First-principles data

formula  symmetry  system  method  remark  result  experimental value
F$_{2}$Mn  P4$_{2}$/mnm, No. 136  on the lattice of NiF2  r2SCAN meta-GGA  -  mean distance to the nearest neighbour 1.965 Å; mean distance from the Mn site to its 6 nearest neighbours 2.002 Å  -
ScTe  P6$_{3}$/mmc, No. 194  +3% uniaxial strain along [0001]  DFT-LDA  -  energy relative to the unstrained cell 3.598 meV/atom; uniaxial stress, positive in tension 1.730 GPa  -
HfTiO4  Pc  -  optB88-vdW  -  computed smallest direct gap 2.968 eV  -
FNa  P6$_{3}$/mmc, No. 194  -  DFT (PBE)  -  computed smallest direct gap 5.525 eV  FNa (Fm-3m): band gap 11.5 eV
AsB  -  2D form  RPBE  -  mean in-plane Young's modulus of the sheet 111.3 N/m  -
HfO$_{8}$TiV$_{2}$  Pm, No. 6  -  DFT (PBEsol)  -  lattice constant a 5.867 Å; lattice constant b 3.801 Å; lattice constant c 8.937 Å; density 3.801 g/cm³; mean distance to the nearest neighbour 1.829 Å; β of the conventional cell 90.63 °  -
Se$_{2}$Ti  -  2D form, +2% biaxial strain in its plane  GFN1-xTB (tight binding)  -  energy relative to the unstrained cell 3.344 meV/atom; mean in-plane stress, positive in tension 0.773 N/m  -
Cl$_{3}$Y  -  2D form, +0.75% biaxial strain in its plane  HSE06@PBE  -  computed band gap 6.78 eV  -
Pb2MoO5  C2/m  -  DFT (PBE)  -  computed smallest direct gap 2.997 eV  -
CoNi$_{3}$  R$\bar{3}$m, No. 166  -1.5% uniaxial strain along [0001]  WC  -  density of states within about 0.2 eV of the Fermi level 1.221 states/eV per atom; mean Fermi velocity 2.940 10⁵ m/s; spin polarisation near the Fermi level -73.04 %; largest spin moment on one atom 1.664 μB  unstrained CoNi3 (Fm-3m): ordered moment 1.9 μB (for Co, neutron diffraction)
AlMg  R$\bar{3}$m, No. 166  -  DFT (PBEsol)  -  density 2.229 g/cm³; mean distance to the nearest neighbour 2.992 Å; lattice constant a 3.009 Å; mean distance from the Mg site to its 12 nearest neighbours 3.000 Å  -
zinc-blende ZnSe  F-43m  -  DFT-LDA  -  computed band gap 0.89 eV  band gap 2.7 eV (bulk)
CoFe$_{2}$Mn  R$\bar{3}$m, No. 166  +2% uniaxial strain along [11-20]  DFT (PBE)  doubtful  magnetic moment 0.99 μB/atom  -
AgNi$_{2}$Sn  Pmm2, No. 25  -  DFT (PBEsol)  -  volume 14.3 Å³/atom  -
Co$_{9}$GdMn$_{2}$Ni  Imm2, No. 44  -  PBE+U  -  volume 12.6 Å³/atom  -
fluorite-type O$_{2}$Si  Fm$\bar{3}$m, No. 225  -  DFT (PBE)  -  energy relative to the P63/mmc structure 1261 meV/atom  -